DFT results

GFN1-xTB (tight binding) predicts that VMo3SSe7 (Pm) (remark: doubtful: it relaxed to a cell whose proportions differ from the given one's by over 8%) has an average DOS within approximately ±0.4 eV of the Fermi level of 0.507 states/eV per atom.

r2SCAN gives BiBr₂Pb₄Sb (P-1, triclinic) a calculated density of 8.000 g/cm3, an average nearest-neighbor distance of 3.179 Å, a lattice parameter a of 9.140 Å, a unit-cell parameter b of 9.165 Å and a unit-cell edge length c of 9.171 Å.

PET-OMat-S (machine-learned potential) predicts that C₃P₂Ta₅ (R-3m, rhombohedral) has a V/N of 13.1 Å3/atom.

PET-OMat-S (machine-learned potential) predicts that CdHgMg₂Te₄ (I-4, tetragonal) has a Voigt–Reuss–Hill shear modulus of 11.81 GPa, a polycrystalline Young's modulus (Hill) of 31.90 GPa, a stiffness matrix element C11 of 44.02 GPa, a stiffness matrix element C12 of 30.90 GPa, a stiffness matrix element C13 of 31.05 GPa and a stiffness matrix element C33 of 46.19 GPa.

vdW-DF2 predicts that AuCuFePt (I-4m2, tetragonal) has a magnetic moment per atom of 0.85 Bohr magnetons per atom.

SevenNet-l3i5 (machine-learned potential) predicts that Hg₄S₃Se (P3m1, trigonal) has a bulk elastic modulus of 47 GPa.

SOGGA11-X gives Si5Ge6C (P3m1) (+0.75% uniaxial strain along [0001]) (remark: doubtful) a calculated minimum direct band gap of 1.019 eV.

PBEsol+D3(BJ) gives AsIn₃Se₄Zn (P1, triclinic) (ordering with P1 symmetry, 39% of pairs unlike) (remark: doubtful: it includes the strain energy of another functional's geometry) a ΔE relative to the P1 ordered structure (50% unlike pairs) of 10.87 meV atom⁻¹.

HSE06 predicts that BeCN2 (I-42d) (-0.75% biaxial strain in the (001) plane) has a calculated bandgap energy of 5.83 eV.

HSE06 predicts that CoGdPb₅ (P4/mmm, tetragonal) (ε_biax = -1% in the (001) plane) has an average DOS within approximately ±0.2 eV of the Fermi level of 0.484 states/eV per atom, a spin polarisation near the Fermi level of -13.40 %, a maximum local spin moment of 7.210 μ_B, an E_strained − E_unstrained of 1.083 meV atom⁻¹ and a ⟨σ∥⟩ (tension positive) of -0.659 GPa.

HSE06@PBE predicts that alpha-AlF3 (R-3c) has a calculated bandgap energy of 10.18 eV. Experimentally, it has a band gap of 11.0 eV (approximate value).

HSE06@PBE gives MgO₂Zn (Cm, monoclinic) (biaxially strained by +1.6% in the (001) plane, cell otherwise fixed) a calculated minimum direct band gap of 3.537 eV. In the lab, MgO2Zn (alloy, P63mc) shows a band gap of 4.5 eV (film).